{"formula": "AsCd4ISe2", "sg": "I-42m, No. 121", "xc": "optPBE-vdW", "remark": "doubtful", "hole effective mass (harmonic mean over directions) [mₑ]": 0.123}
{"formula": "MgCd3TeSe3", "sg": "R3m", "xc": "r2SCAN meta-GGA", "hole effective mass (harmonic mean over directions) [mₑ]": 0.324, "isotropic shear modulus μ (Hill approximation) [GPa]": 15.16, "E_VRH [GPa]": 41.16, "ΔH_mix relative to MgCd3Te4 (P-43m) and MgCd3Se4 (P-43m) [meV atom⁻¹]": 12.27, "Poisson's ratio from the Hill-averaged bulk and shear moduli": 0.357, "longitudinal acoustic velocity (polycrystalline average) [km/s]": 3.673}
{"formula": "Ca3F8Mg", "sg": "Pm-3m, No. 221", "xc": "HSE06 hybrid DFT", "hole effective mass (harmonic mean over directions) [mₑ]": 1.990}
{"formula": "HgMgSe4Zn2", "sg": "Cm, No. 8", "xc": "r²SCAN+D4", "hole effective mass (harmonic mean over directions) [mₑ]": 0.401}
{"formula": "3R-MoS2", "sg": "R3m, No. 160", "xc": "rev-vdW-DF2", "hole effective mass (harmonic mean over directions) [mₑ]": 0.751, "experimental value": "MoS2 (2H, P63/mmc): hole mass 0.8 m_e (in the basal plane, 20 K, ARPES)"}
{"formula": "AgN2Ta", "sg": "I-42d, No. 122", "xc": "vdW-DF3-opt1", "hole effective mass (harmonic mean over directions) [mₑ]": 0.879}
{"formula": "Li3AgCu2P2S8", "sg": "C2", "xc": "DFT (PBEsol)", "remark": "doubtful", "hole effective mass (harmonic mean over directions) [mₑ]": 0.866}
{"formula": "InGaSe2Te2", "sg": "P1", "xc": "BLYP", "remark": "doubtful", "hole effective mass (harmonic mean over directions) [mₑ]": 0.406}
{"formula": "AsAu3Ba6P2", "sg": "Immm, No. 71", "xc": "AM05", "remark": "doubtful", "hole effective mass (harmonic mean over directions) [mₑ]": 0.373}
{"formula": "AlGaIn2Te4", "sg": "C2, No. 5", "xc": "r²SCAN+rVV10+SOC", "remark": "doubtful", "hole effective mass (harmonic mean over directions) [mₑ]": 0.642}
{"formula": "S", "sg": "C2/c, No. 15", "xc": "HSE06+D3(BJ)", "hole effective mass (harmonic mean over directions) [mₑ]": 0.445}
{"formula": "LiFeHfTiO6", "sg": "R3", "xc": "DFT (PBEsol)", "remark": "doubtful", "hole effective mass (harmonic mean over directions) [mₑ]": 3.234}
{"formula": "AsNa4PRb2", "sg": "Pmm2, No. 25", "xc": "r2SCAN meta-GGA", "remark": "doubtful", "hole effective mass (harmonic mean over directions) [mₑ]": 1.208}
{"formula": "SnAu2F8", "sg": "P-1", "xc": "HISS", "remark": "doubtful", "hole effective mass (harmonic mean over directions) [mₑ]": 4.226}
{"formula": "Bi2Pb2S5", "sg": "P-3m1, No. 164", "xc": "v2-sregTM", "remark": "doubtful", "hole effective mass (harmonic mean over directions) [mₑ]": 0.938}
{"formula": "Cs2SnBr4I2", "sg": "I4/mmm", "xc": "DFT (PBEsol)", "remark": "doubtful", "hole effective mass (harmonic mean over directions) [mₑ]": 0.886}
{"formula": "BSe", "sg": "R3m, No. 160", "xc": "rVV10", "hole effective mass (harmonic mean over directions) [mₑ]": 0.590}
{"formula": "Ga2SeTe", "sg": "P63mc, No. 186", "case": "sheet, thickness 1 layer", "xc": "r²SCAN+D3(BJ)", "hole effective mass (harmonic mean over directions) [mₑ]": 0.202}
{"formula": "Cd2HfO6Ti", "sg": "R3, No. 146", "xc": "HLE17", "remark": "doubtful", "hole effective mass (harmonic mean over directions) [mₑ]": 2.027}
{"formula": "Cs3F2Cl", "sg": "P-3m1", "xc": "PBEsol+D3(BJ)", "remark": "doubtful", "hole effective mass (harmonic mean over directions) [mₑ]": 4.008}
{"formula": "In3SSe5Y3", "sg": "Cm, No. 8", "xc": "DFT (PBEsol)", "hole effective mass (harmonic mean over directions) [mₑ]": 0.236, "isotropic shear modulus μ (Hill approximation) [GPa]": 20.21, "E_VRH [GPa]": 51.95, "maximum zone-centre vibrational frequency of the computational cell [cm⁻¹]": 232.4, "ΔH_mix relative to YInSe2 (R3m) and YInS2 (R3m) [meV atom⁻¹]": 0.177, "Poisson's ratio from the Hill-averaged bulk and shear moduli": 0.285}
{"formula": "alpha-PbO2-type GeO2", "sg": "Pbcn", "xc": "DFT (PBEsol)", "remark": "doubtful", "hole effective mass (harmonic mean over directions) [mₑ]": 0.826}
{"formula": "BaO6PbTi2", "sg": "Pmm2, No. 25", "xc": "HSE06 hybrid DFT", "hole effective mass (harmonic mean over directions) [mₑ]": 0.613}
{"formula": "Hg2SeS", "sg": "P21/m", "xc": "DFT-LDA", "remark": "doubtful", "hole effective mass (harmonic mean over directions) [mₑ]": 0.696}
{"formula": "Y2C3N6", "sg": "C2/m", "xc": "BLYP", "remark": "doubtful", "hole effective mass (harmonic mean over directions) [mₑ]": 1.560}
{"formula": "Pt2S10Sn3", "sg": "C2/m, No. 12", "case": "sheet, 2 layers thick", "xc": "r²SCAN+D3(BJ)", "hole effective mass (harmonic mean over directions) [mₑ]": 1.309}
{"formula": "F4Zr", "sg": "Ccce, No. 68", "case": "sheet, 2 layers thick", "xc": "AM05", "remark": "doubtful", "hole effective mass (harmonic mean over directions) [mₑ]": 4.499}
{"formula": "AtNaO6Sr2", "sg": "Fm-3m, No. 225", "xc": "HSE06 hybrid DFT", "remark": "doubtful", "hole effective mass (harmonic mean over directions) [mₑ]": 1.446}
{"formula": "GeP4SiZn2", "sg": "I-4, No. 82", "xc": "PBEsol+D3+SOC", "hole effective mass (harmonic mean over directions) [mₑ]": 0.259}
{"formula": "AuI2Rb3", "sg": "I4/mmm, No. 139", "xc": "r2SCAN meta-GGA", "remark": "doubtful", "hole effective mass (harmonic mean over directions) [mₑ]": 2.062}
{"formula": "F2O3Sr2Ti", "sg": "P4/nmm, No. 129", "xc": "BEEF-vdW", "hole effective mass (harmonic mean over directions) [mₑ]": 1.534}
{"formula": "CdH3I3S", "sg": "P1, No. 1", "case": "sheet, 4 layers thick", "xc": "DFT-LDA", "hole effective mass (harmonic mean over directions) [mₑ]": 1.511}